According to r²SCAN, the tetragonal Ge5Si (100) surface (space group I-4m2) (H-terminated 8.0 Å slab) has a calculated band gap of 1.43 eV.
At the PBE0@PBE level, an ultrathin sheet of S3Sb2 shows a calculated band gap of 1.82 eV.
At the GGA-PBEsol level, the cubic Co (111) surface (space group Fm-3m) (10.2 Å thin film) shows a calculated band gap of 0.00 eV. As measured, bulk Co (A1, Fm-3m) has a band gap of 0 eV (metallic, no gap).
At the GGA-PBEsol level, LiGaO2 (space group P41212) shows a calculated band gap of 3.14 eV. Experiment gives LiGaO2 (Pna21) a band gap of 5.6 eV (powder, optical band gap).
At the revTPSS level, monoclinic Cu4HfSe8TiZn2 (space group C2) shows a calculated band gap of 0.82 eV.
At the PBE+D3(BJ) level, an ultrathin sheet of 1T-SSeSn (1-layer) shows a calculated band gap of 0.92 eV. When SSeSn (alloy, P-3m1) is measured, the band gap is 1.59 eV (nanostructure, diffuse reflectance).
At the HSE level, ScAl3N4 (space group P-43m) shows a calculated band gap of 4.49 eV.
At the GGA-PBE level, tetragonal N5Sc4Y (space group I4/m) (remark: doubtful: the gap is so narrow that the bands may be crossed or inverted) shows a calculated band gap of 0.05 eV.
At the LDA level, the tetragonal HfO6SnSr2 (100) surface (space group I4/m) (11.3 Å thin film) shows a calculated band gap of 2.83 eV.
At the MS2 level, the monoclinic As3Hg2I (001) surface (space group C2/c) (16.6 Å thin film) shows a calculated band gap of 0.00 eV.
According to GGA-PBE, tetragonal Na2NbO6Ta (space group P4/m) has a calculated band gap of 1.96 eV.
According to HSE06@PBE, orthorhombic BrH2LiO (space group Cmcm) has a calculated band gap of 5.81 eV.
At the LDA level, the monoclinic CdSSe2Zn2 (010) surface (space group Cm) (6.1 Å thin film) shows a calculated band gap of 1.68 eV.
According to PBE0@PBE, triclinic AlGa2Li3O3S3 (space group P1) has a calculated band gap of 4.25 eV.
At the HSE level, an ultrathin sheet of rhombohedral CdCl2 (space group R-3m) (1-layer) shows a calculated band gap of 5.19 eV. Experimentally, bulk CdCl2 (R-3m) has a band gap of 6.4 eV (single crystal, near-normal-incidence reflectance).
At the GGA-PBEsol level, the (11-20) surface of Ga3P2As (space group P3m1) (3.9 Å film) shows a calculated band gap of 1.68 eV.
At the r²SCAN level, a (001)-oriented film of B4Co2Mo (roughly 12 angstroms thick) shows a calculated band gap of 0.00 eV.
At the RPBE level, the tetragonal ordered Cs0.5K0.5F (110) surface (space group P4/mmm) (5.8 Å thin film) shows a calculated band gap of 4.13 eV.
At the rVV10 level, an ultrathin sheet of orthorhombic MoSSe (space group Pnma) (layer count 2) shows a calculated band gap of 1.11 eV. As measured, MoSSe (P3m1) has a band gap of 1.96 eV (film, 1 layer, 13 K, scanning tunnelling spectroscopy).
At the HSEsol level, B1 PbTe shows a calculated band gap of 1.02 eV. Experiment gives PbTe (Fm-3m) a band gap of 0.32 eV (298 K).
According to GGA-PBE, the (110) surface of zinc-blende GaP (space group F-43m) (5.8 Å film) has a calculated band gap of 0.50 eV. When bulk GaP (F-43m) is measured, the band gap is 2.2 eV (surface-barrier photoresponse).
According to GGA-PBEsol, hexagonal Gd2O3 (space group P-3m1) has a calculated band gap of 3.00 eV. Experiment gives Gd2O3 (bixbyite, Ia-3) a band gap of 5.3 eV.
According to r²SCAN+rVV10, the monoclinic Al2InO6Sc (010) surface (space group P21/c) (5.1 Å thin film) has a calculated band gap of 2.85 eV.
According to rev-vdW-DF2, monoclinic MoS3SeW (space group Cm) has a calculated band gap of 0.84 eV.
At the GGA-PBEsol level, monoclinic ordered In0.75Ga0.25N (space group C2/m) shows a calculated band gap of 0.32 eV.
According to GGA-PBEsol, the rhombohedral ordered Ga0.5Al0.5N (11-20) surface (space group R-3m) (7.3 Å thin film) has a calculated band gap of 0.00 eV.
According to GGA-PBE, monoclinic ordered Sn0.5Ge0.5Te (space group Cm) has a calculated band gap of 0.43 eV.
At the PBEsol+D3 level, the (10-10) surface of 4H-ZnS (space group P63mc) (6.7 Å film) shows a calculated band gap of 2.11 eV. When bulk ZnS (4H, P63mc) is measured, the band gap is 3.85 eV.
According to LDA, the zinc-blende GaN (110) surface (6.4 Å thin film) has a calculated band gap of 1.60 eV. When bulk GaN (zincblende, F-43m) is measured, the band gap is 3.3 eV (0 K).
According to LDA, orthorhombic GeO8SiZr2 (space group Imm2) has a calculated band gap of 2.34 eV.
At the r²SCAN level, rock-salt OZn (space group Fm-3m) shows a calculated band gap of 1.54 eV. Measurements on OZn (hexagonal (C6v)) find a band gap of 3.44 eV (single crystal, direct).
According to HSE, the tetragonal ordered Ge0.5Si0.5O2 (001) surface (space group P-421m) (11.2 Å thin film) has a calculated band gap of 2.77 eV.